Computed values

Within LDA, tetragonal Ag₂CoSn (P4/nmm, No. 129) is found to have a calculated band gap Eg of 0.00 eV.

Within PBEsol, BeCdZnSe3 (P3m1) is found to have a calculated band gap Eg of 1.07 eV.

Within HSE06@PBE, a sheet of WMoTe4 is found to have a calculated band gap Eg of 1.68 eV.

InGaS2 (R3m) was studied in GW (G₀W₀@PBE), where its calculated band gap Eg equals 1.87 eV.

Within HSE06@PBE, hexagonal WMo₃S₈ (P-6m2, No. 187) (+2% biaxial strain parallel to (0001), zero out-of-plane strain) is found to have a calculated band gap Eg of 1.15 eV.

3C-carborundum (F-43m, No. 216) (+3% strain applied along the [110] axis) was studied in GW (G₀W₀@PBE), where its calculated band gap Eg equals 1.91 eV. When unstrained SiC (3C, F-43m) is measured, the band gap is 2.2 eV (bulk).

cubic perovskite lanthanum aluminium oxide was studied in r2SCAN, where its calculated band gap Eg equals 3.97 eV. As measured, LaAlO3 (amorphous) has a band gap of 5.6 eV.

monoclinic Cd₂Sn₄S₃Se₃ (P2/m, No. 10) was studied in PBE0, where its calculated band gap Eg equals 1.02 eV.

trigonal SnSi₅C₆ (P3m1, No. 156) (at a pressure of 3 GPa) was studied in HSE06@PBE, where its calculated band gap Eg equals 1.54 eV.

Within PBEsol, RuCuAl4 (P4/mmm) is found to have a calculated band gap Eg of 0.00 eV.

tetragonal CuAl₂ (copper dialuminide) (I4/mmm, No. 139) (constrained to the RuAl₂ lattice) was studied in r²SCAN+rVV10, where its calculated band gap Eg equals 0.00 eV. Experiment gives unstrained CuAl2 (CuAl2 type, I4/mcm) a band gap of 0 eV (a metal, no gap).

Within HSE06@PBE, cubic Cs₂AgAlF₆ (Fm-3m, No. 225) is found to have a calculated band gap Eg of 5.62 eV.

Within HSE06, trigonal Ga₂AlPAs₂ (P3m1, No. 156) is found to have a calculated band gap Eg of 1.61 eV.

hexagonal B₄N₃As (P-6m2, No. 187) (constrained to the B₄N₃P lattice) was studied in HSE06, where its calculated band gap Eg equals 0.68 eV.

cubic SrTaSbO₆ (F-43m, No. 216) was studied in HSE06@PBE, where its calculated band gap Eg equals 4.90 eV.

trigonal Ca₂SbCl (P3m1, No. 156) was studied in LDA, where its calculated band gap Eg equals 1.21 eV.

Within PBE+D3(BJ), orthorhombic NbW₃Se₈ (Imm2, No. 44) (+2% biaxial strain parallel to (010), zero out-of-plane strain) is found to have a calculated band gap Eg of 0.00 eV.

Within PBE, GaAlPSb (P3m1) (+1.12% shear strain between [1-100] and [0001]) is found to have a calculated band gap Eg of 0.00 eV.

calcite-type cadmium(II) carbonate was studied in GW (G₀W₀@PBE), where its calculated band gap Eg equals 4.57 eV.

Within GW (G₀W₀@PBE), monoclinic InGaAl₂N₄ (Pm, No. 6) is found to have a calculated band gap Eg of 2.69 eV.

Within PBE, tetragonal Ta₃W₂C₅ (I4/mmm, No. 139) (at a pressure of 2 GPa) is found to have a calculated band gap Eg of 0.00 eV.

Mo4AlS8 (F-43m) was studied in LDA, where its calculated band gap Eg equals 0.00 eV.

trigonal Ga₂AlN₃ (P3m1, No. 156) (P3m1 site ordering, fraction of unlike pairs = 33%) was studied in PBE, where its calculated band gap Eg equals 2.26 eV. In experiments on Ga2AlN3 (alloy, P63mc), the band gap is 4.09 eV (film, photoluminescence peak).

Within HSE06, orthorhombic SrTiO₃ (strontium titanium trioxide) (Amm2, No. 38) (constrained to the BaTiO₃ lattice) is found to have a calculated band gap Eg of 3.86 eV. In the lab, unstrained SrTiO3 (cubic perovskite, Pm-3m) shows a band gap of 3.2 eV.

rhombohedral InGaO₃ (R-3, No. 148) ((0001) plane strained biaxially by +1.6%) was studied in GW (G₀W₀@PBE), where its calculated band gap Eg equals 2.76 eV. Measurements on unstrained InGaO3 (β-Ga2O3 type, C2/m) find a band gap of 3.3 eV (approximate).

Within PBE, cubic CsOs₂S₆ (Fd-3m, No. 227) is found to have a calculated band gap Eg of 0.00 eV.

cubic ZrO2 (Fm-3m) was studied in GW (G₀W₀@PBE), where its calculated band gap Eg equals 4.78 eV. As measured, ZrO2 (Fm-3m) has a band gap of 5.8 eV (cubic fluorite, indirect).

cubic LaB₆ (lanthanum hexaboride) (Pm-3m, No. 221) (-0.75% strain applied along the [001] axis) was studied in optB88-vdW, where its calculated band gap Eg equals 0.00 eV.

GeSiO4 (I41md) was studied in PBE0@PBE, where its calculated band gap Eg equals 5.76 eV.

Within HSE06, orthorhombic InGaAlP₃ (Imm2, No. 44) (constrained to the InGaAlAs₃ lattice) is found to have a calculated band gap Eg of 1.41 eV.

orthorhombic Mg₂ScV (Pmmm, No. 47) (spin-polarized, FM) was studied in PBEsol, where its calculated band gap Eg equals 0.00 eV.

Within PBE, cubic Ca₂TiSiO₆ (Fm-3m, No. 225) ((001) plane strained biaxially by +3%) is found to have a calculated band gap Eg of 2.24 eV.